Formula  Symmetry  Case  Theory  Remark  Result
ordered Mg$_{0.5}$Zn$_{0.5}$S  P-4m2  neutral Zn-site vacancy  r2SCAN+rVV10  -  total magnetic moment change ΔM upon vacancy formation 0.00 μB
Al$_{2}$Ca$_{3}$O$_{6}$  I4/mmm  -  an estimate of Ce³⁺'s light (PBEsol ΔSCF and a learned potential's force constants, scaled to measurement)  -  estimated E$_{em}$ (Ce³⁺, 5d→4f) 1.51 eV
(100) Ru$_{2}$Mg$_{3}$La$_{3}$ surface  C2/m  -  r²SCAN  on the Mg side of (100), O next to La and Mg, H to La, Mg and Ru  energy barrier for H$_{2}$O dissociation from the molecularly adsorbed state (r²SCAN) 0.06 eV; r2SCAN TS energy for H$_{2}$O dissociation relative to the gas-phase molecule and clean surface -0.565 eV
TlSbTe$_{2}$  R-3m  -  HSE06  -  calculated E$_{gap}$ 0.45 eV
V$_{5}$Ge  P4$_{2}$/mmc  -  r²SCAN  -  volume per atom 13.3 Å3/atom
NiW$_{4}$Hf$_{9}$  P6$_{3}$/mmc  -  r²SCAN  -  calculated E$_{gap}$ 0.00 eV
WSc$_{2}$O$_{6}$  P4$_{2}$/mnm  -  r²SCAN  -  magnetic moment per atom 0.00 μ_B/atom
BeHg$_{2}$Te$_{3}$  Cmc2$_{1}$  Cu interstitial defect  r2SCAN+rVV10  may include the filling of a band  binding energy of a single interstitial Cu atom -1.65 eV
Al$_{3}$Sr$_{3}$N$_{5}$  P-1  -  r²SCAN  -  calculated minimum direct band gap 2.91 eV
Zr4AlC3  P63/mmc  -  LDA  -  volume per atom 14.6 Å3/atom
Ru$_{3}$Ni$_{3}$Ce$_{2}$B$_{4}$  P2/m  -  r²SCAN  -  largest atomic magnetic moment 0.57 μB; μ$_{0M}$ 0.09 T; magnitude of the spin polarisation P at the Fermi energy 59 %; FM stabilisation energy against the most favourable competing order 7 meV per magnetic atom
cubic perovskite SrSiO$_{3}$  -  -  r²SCAN  -  ion-clamped dielectric constant (r²SCAN) 3.67
(10-10) SnAu$_{6}$La$_{2}$ surface  P-3m1  -  RPBE  -  DFT-RPBE COOH adsorption energy -0.50 eV; DFT-RPBE HCOO adsorption energy -1.51 eV; RPBE adsorption energy difference (COOH minus HCOO) 1.010 eV
ZrSi2O6  C2/c  (110) surface  band alignment (HSE06, as a correction to r2SCAN)  about 1.4 eV more on a face of like energy  HSE06 hole injection barrier from InP 2.64 eV
(110) ZnMg$_{2}$Se$_{2}$S surface  Cmc2$_{1}$  -  r²SCAN  -  VBM depth below vacuum 6.50 eV
In$_{32}$RuAs$_{7}$P$_{24}$  P1  -  HSEsol  -  calculated E$_{gap}$ 1.35 eV
Al$_{2}$ErSi$_{2}$  P-3m1  -  PBEsol  -  volume per atom 19.3 Å3/atom
Bi$_{3}$AgTe$_{5}$  P3m1  -  r2SCAN+rVV10  -  modulus of rigidity (G) 15 GPa; E 39 GPa
BeHg$_{3}$Se$_{4}$  I-42m  -  r²SCAN  -  density 7.48 g cm⁻³; energy relative to the most stable decomposition products 29 meV atom⁻¹; E$_{coh}$ 2.31 eV atom⁻¹
(011) Ta$_{3}$AgO$_{8}$ surface  Ibam  -  HSE06, as a correction to r2SCAN  about 1.1 eV less on a face of like energy  HSE06 electron affinity 4.43 eV; IP_HSE06 8.15 eV
Li2ZnGeO4  Pc  -  r2SCAN+rVV10  -  enthalpy of formation -2.08 eV atom⁻¹
Sn$_{2}$SiSe$_{6}$  Ibam  -  r2SCAN+rVV10  -  magnetic moment per atom 0.00 μ_B/atom
Bi$_{2}$OS$_{2}$  P4/nmm  -  r2SCAN+rVV10  -  density 7.62 g cm⁻³; energy relative to the most stable decomposition products -6 meV atom⁻¹; E$_{coh}$ 3.58 eV atom⁻¹
OsNi  P4/mmm  -  r²SCAN  -  density 16.78 g cm⁻³; energy relative to the most stable decomposition products 240 meV atom⁻¹; E$_{coh}$ 6.15 eV atom⁻¹; density of states at the Fermi level 0.82 per eV per atom